Simulation summary

* MnPd₂Sn [Fm-3m]: DFT (PBEsol) (remark: without LO-TO splitting) highest Γ-point phonon frequency 182 cm^-1
* Sr₂Ag₂AsPO₈ [Amm2], +2% [010] uniaxial strain, lateral dimensions fixed: r2SCAN meta-GGA (remark: without LO-TO splitting) highest Γ-point phonon frequency 1008 cm^-1
* AuSnSb [P3m1], at 3 GPa: PET-MAD-S 1.6 (machine-learned potential) (remark: doubtful: it relaxed to a cell whose proportions differ from the given one's by over 8%; without LO-TO splitting) highest Γ-point phonon frequency 143 cm^-1
* Ca₃Cd [Pm-3m]: r2SCAN meta-GGA (remark: without LO-TO splitting) highest Γ-point phonon frequency 210 cm^-1
* Al₇P₂As₂Sb₃ [I-4m2]: r2SCAN meta-GGA (remark: without LO-TO splitting) highest Γ-point phonon frequency 421 cm^-1
* Na₂SrGeCl₆ [R3]: DFT (PBEsol) (remark: without LO-TO splitting) highest Γ-point phonon frequency 233 cm^-1
* K₂NaLiTe₂ [P-4m2]: DFT (PBEsol) (remark: without LO-TO splitting) highest Γ-point phonon frequency 265 cm^-1
* Cs₅CuO₂Te [P4/mmm], at a pressure of 0.5 GPa: r2SCAN meta-GGA (remark: without LO-TO splitting) highest Γ-point phonon frequency 619 cm^-1
* WMoSiGe₃ [Cm]: MACE-MPA-0 (machine-learned potential) (remark: without LO-TO splitting) highest Γ-point phonon frequency 308 cm^-1
* TiNbIn [I4mm]: DFT (PBEsol) (remark: without LO-TO splitting) highest Γ-point phonon frequency 223 cm^-1
* GeSnS2 [C2/m]: DFT (PBEsol) (remark: without LO-TO splitting) highest Γ-point phonon frequency 242 cm^-1
* B20 NiSi, uniaxial strain ∥ [001]: -1.2%: HSE06 hybrid DFT (remark: without LO-TO splitting) highest Γ-point phonon frequency 387 cm^-1 [expt.: NiSi (Pnma): highest zone-centre phonon 398 cm⁻¹ (film, Raman scattering at room temperature)]
* RbBa2TlI6 [R3]: r2SCAN meta-GGA (remark: without LO-TO splitting) highest Γ-point phonon frequency 100 cm^-1
* Pb3SnSe3Te [R3m], -2% biaxial strain in the (0001) plane: GFN1-xTB (tight binding) (remark: without LO-TO splitting) highest Γ-point phonon frequency 203 cm^-1
* Zr₂Pt₂AlSb [I-42d]: HSE06 hybrid DFT (remark: without LO-TO splitting) highest Γ-point phonon frequency 312 cm^-1
* Ba₃InO [Pm-3m]: DFT (PBEsol) (remark: without LO-TO splitting) highest Γ-point phonon frequency 145 cm^-1